First-principles data

HfTi2Pt4Sb4 (#121), p-type carriers
functional: HSE06 + spin-orbit coupling
Seebeck coefficient at 600 K and a carrier concentration of 1e+18 cm⁻³: 705 μV K⁻¹
Seebeck coefficient at 600 K and a carrier concentration of 1e+19 cm⁻³: 507 μV K⁻¹
Seebeck coefficient at 600 K and a carrier concentration of 1e+20 cm⁻³: 313 μV K⁻¹
Seebeck coefficient at 600 K and a carrier concentration of 1e+21 cm⁻³: 142 μV K⁻¹

SrTiF6 (#225), conduction-band electrons
functional: HSE06 + spin-orbit coupling
remark: The electrons are so heavy that they may hop rather than move in bands, which the calculation assumes
Seebeck coefficient at 300 K and a carrier concentration of 1e+18 cm⁻³: -828 μV K⁻¹
Seebeck coefficient at 300 K and a carrier concentration of 1e+19 cm⁻³: -630 μV K⁻¹
Seebeck coefficient at 300 K and a carrier concentration of 1e+20 cm⁻³: -431 μV K⁻¹
Seebeck coefficient at 300 K and a carrier concentration of 1e+21 cm⁻³: -232 μV K⁻¹

K2NiF4-type Rb2MgF4
functional: DFT-r2SCAN
high-frequency dielectric constant: 2.08
lattice contribution to the static dielectric constant: 3.57
refractive index n: 1.44
Δn: 0.005
below-bandgap Fresnel reflectance: 0.033
electronic polarizability: 7.14 Å³ per formula unit

K5V3F14 (#66)
functional: r²SCAN+U and HSE06
total (electronic + ionic) dielectric constant: 8

CaHf(PO4)2 (#12), p-type carriers
functional: r²SCAN + spin-orbit coupling
Seebeck coefficient at 600 K and a carrier concentration of 1e+18 cm⁻³: 802 μV K⁻¹
Seebeck coefficient at 600 K and a carrier concentration of 1e+19 cm⁻³: 604 μV K⁻¹
Seebeck coefficient at 600 K and a carrier concentration of 1e+20 cm⁻³: 405 μV K⁻¹
Seebeck coefficient at 600 K and a carrier concentration of 1e+21 cm⁻³: 203 μV K⁻¹

caoxite (CaC2O4·3H2O)
functional: r²SCAN and r²SCAN+rVV10
highest longitudinal-optic (LO) polar mode frequency: 3632 cm⁻¹

CsCl-type BaTe, at 300 K
functional: r²SCAN+rVV10
phonon thermal conductivity (κph): 1.9 W/m·K
κL (isotopically pure): 1.9 W/m·K
lattice thermal conductivity at a grain size of 100 nm: 1.5 W/m·K
thermal diffusivity of the lattice: 1.7 mm²/s
CV: 1.10 MJ/(m³ K)
heat-capacity-weighted anharmonic phonon linewidth as a percentage of frequency: 5.7

xenotime-type ScAsO4, p-type carriers
functional: r²SCAN + spin-orbit coupling
Seebeck coefficient at 300 K and a carrier concentration of 1e+18 cm⁻³: 679 μV K⁻¹
Seebeck coefficient at 300 K and a carrier concentration of 1e+19 cm⁻³: 481 μV K⁻¹
Seebeck coefficient at 300 K and a carrier concentration of 1e+20 cm⁻³: 289 μV K⁻¹
Seebeck coefficient at 300 K and a carrier concentration of 1e+21 cm⁻³: 139 μV K⁻¹

K3Ta3O6(BO3)2 (#189)
functional: DFT-r2SCAN
computed electronic band gap: 3.2 eV
expt.: band gap 4.0 eV (tungsten bronze)

La2Ti2O7 (Cmc21)
functional: DFT-r2SCAN
remark: signs depend on the cell's orientation
second harmonic generation (SHG) coefficient d33: 9.21 pm/V
second harmonic generation (SHG) coefficient d31: 7.02 pm/V
second harmonic generation (SHG) coefficient d32: -1.24 pm/V

ordered Sn0.5Ge0.5S (#26)
functional: HSE06 + spin-orbit coupling
number density of carriers of each sign without doping at 600 K: 1.8e+14 cm^-3
number density of carriers of each sign without doping at 900 K: 2.6e+16 cm^-3

double perovskite Ba2InNbO6, conduction-band electrons
functional: r²SCAN + spin-orbit coupling
peak thermoelectric power factor per relaxation time at 300 K: 25 ×10¹⁰ W/(m K² s)
peak thermoelectric power factor per relaxation time at 600 K: 38 ×10¹⁰ W/(m K² s)
peak thermoelectric power factor per relaxation time at 900 K: 42 ×10¹⁰ W/(m K² s)

ordered Hf0.5Ti0.5S2 (#12)
functional: r²SCAN + spin-orbit coupling
remark: The undoped crystal's own electrons and holes change the coefficient by 10 μV/K or more up to 10¹⁸ per cm³ at 600 K and up to 10¹⁹ at 900 K, and the second set's often at heavier doping and lower temperature too. Those values hang on the gap, and on giving electrons and holes the same relaxation time. r2SCAN usually makes a gap too narrow. HSE06 gives these bands a gap of 1.09 eV
conductivity-to-relaxation-time ratio (undoped, most conductive direction, 300 K): 0.00013 ×10¹⁸ per Ω m s
conductivity-to-relaxation-time ratio (undoped, most conductive direction, 600 K): 0.079 ×10¹⁸ per Ω m s
conductivity-to-relaxation-time ratio (undoped, most conductive direction, 900 K): 0.90 ×10¹⁸ per Ω m s
relaxation-time-normalized conductivity at 300 K (undoped, second-highest principal value): 0.00012 ×10¹⁸ per Ω m s
relaxation-time-normalized conductivity at 600 K (undoped, second-highest principal value): 0.072 ×10¹⁸ per Ω m s
relaxation-time-normalized conductivity at 900 K (undoped, second-highest principal value): 0.71 ×10¹⁸ per Ω m s

Lu2Ge2O7 (C2/m)
functional: DFT-r2SCAN
volume: 14 Å³ per atom
expt.: Lu2Ge2O7 (P41212): volume 12.57 Å³/atom (diffraction)

Sr2CaBN3 (P4/mmm)
functional: DFT-r2SCAN
average on-site force constant of Sr: 132 N/m
average on-site force constant of Ca: 78 N/m
average on-site force constant of B: 554 N/m
average on-site force constant of N: 251 N/m

In2TiO5 (#63)
functional: DFT-r2SCAN
volume: 13 Å³ per atom

Zr3O3N2 (#8)
functional: DFT-r2SCAN
highest thickness-shear piezoelectric coupling K²: 0.3 %
largest thin-film piezoelectric coefficient e31,f: 0.29 C/m²
(e31,f²/ε)_max: 0.7 GPa

SrAg2SiSeS3 (P1)
functional: DFT-r2SCAN
Ag-projected ⟨ωph⟩: 72 cm⁻¹
Sr-projected ⟨ωph⟩: 85 cm⁻¹
Si-projected ⟨ωph⟩: 382 cm⁻¹
Se-projected ⟨ωph⟩: 143 cm⁻¹
S-projected ⟨ωph⟩: 235 cm⁻¹

langasite-type Sr3Ga3TaSi2O14, at 600 K
functional: DFT-r2SCAN
phonon thermal conductivity (κph): 1.2 W/m·K
κL (isotopically pure): 1.2 W/m·K
lattice thermal conductivity at a grain size of 100 nm: 1.2 W/m·K
thermal diffusivity of the lattice: 0.43 mm²/s
CV: 2.84 MJ/(m³ K)
heat-capacity-weighted anharmonic phonon linewidth as a percentage of frequency: 6.2

InAlSe2 (C2/c), holes
functional: HSE06 + spin-orbit coupling
peak thermoelectric power factor per relaxation time at 300 K: 5.7 ×10¹⁰ W/(m K² s)
peak thermoelectric power factor per relaxation time at 600 K: 16 ×10¹⁰ W/(m K² s)
peak thermoelectric power factor per relaxation time at 900 K: 32 ×10¹⁰ W/(m K² s)

Zr5Ti7O24 (#3)
functional: DFT-r2SCAN
ΔHf: -3.5 eV per atom

BaMo2O3(PO4)(P2O7) (Cc)
functional: r²SCAN+U and HSE06
largest longitudinal component of the piezoelectric stress tensor in any direction: 0.21 C/m²
max. longitudinal piezo coefficient d: 2.8 pC/N
maximum shear piezoelectric coefficient d: 3.3 pC/N
absolute value of the hydrostatic piezoelectric charge coefficient: 1.7 pC/N
maximum longitudinal piezoelectric voltage coefficient: 26.8 mV m/N
max. coupling kt²: 0.4 %

BiNi2FeO6 (#146)
functional: r²SCAN+U
rms vibrational amplitude of bismuth in the c direction at 298 K: 0.060 angstrom
r.m.s. amplitude of thermal vibration of Bi transverse to the c-axis at T = 298 K: 0.056 angstrom
rms vibrational amplitude of nickel in the c direction at 298 K: 0.069 angstrom
r.m.s. amplitude of thermal vibration of Ni transverse to the c-axis at T = 298 K: 0.064 angstrom
rms vibrational amplitude of iron in the c direction at 298 K: 0.068 angstrom
r.m.s. amplitude of thermal vibration of Fe transverse to the c-axis at T = 298 K: 0.065 angstrom

In4Sb3Se (I-42m)
functional: PBEsol + spin-orbit coupling
maximum phonon energy: 21 meV

Ca4Al6O12Te (#217), conduction-band electrons
functional: HSE06 + spin-orbit coupling
peak thermoelectric power factor per relaxation time at 300 K: 2.6 ×10¹⁰ W/(m K² s)
peak thermoelectric power factor per relaxation time at 600 K: 7.2 ×10¹⁰ W/(m K² s)
peak thermoelectric power factor per relaxation time at 900 K: 13 ×10¹⁰ W/(m K² s)

TiVO3 (#161), at 300 K
functional: r²SCAN+U
lattice contribution to the thermal conductivity along a within one grain of size 100 nm: 9.1 W/m·K
κL along b in a single 100 nm grain: 9.1 W/m·K
lattice contribution to the thermal conductivity along c within one grain of size 100 nm: 11 W/m·K

AgNiPd2O6 (#12)
functional: r²SCAN+U
phonon free energy at 50 K: 67 meV per atom
phonon free energy at 100 K: 65 meV per atom
phonon free energy at 200 K: 56 meV per atom
phonon free energy at 298 K: 40 meV per atom
phonon free energy at 600 K: -47 meV per atom
phonon free energy at 1000 K: -216 meV per atom

tilasite (CaMg(AsO4)F)
functional: DFT-r2SCAN
highest longitudinal-optic (LO) polar mode frequency: 893 cm⁻¹

Ca3AlAs3 (#62)
functional: DFT-r2SCAN
remark: without LO-TO splitting
top zone-centre optical mode: 352 cm⁻¹

Sc3Ni2Ga (P4/mmm)
functional: DFT-r2SCAN
λe-ph: 0.42
share of the total EPC constant due to the three lowest-frequency phonon branches: 46 %
Tc: 0.33 K
anisotropic Tc: 0.39 K
Tc (McMillan): 0.39 K
superconducting transition temperature from the Allen–Dynes formula: 0.39 K

half-Heusler ScAuSn (F-43m)
functional: DFT-r2SCAN
highest longitudinal-optic (LO) polar mode frequency: 212 cm⁻¹

Sr3AcMn2O8 (#38), at 300 K
functional: r²SCAN+U
remark: metallic, and in good metals electrons carry most of the heat; the lattice part leaves out scattering by electrons, so may be too high
lattice thermal conductivity along the a axis: 4.7 W/m·K
lattice thermal conductivity along the b axis: 4.7 W/m·K
κL along c: 4.1 W/m·K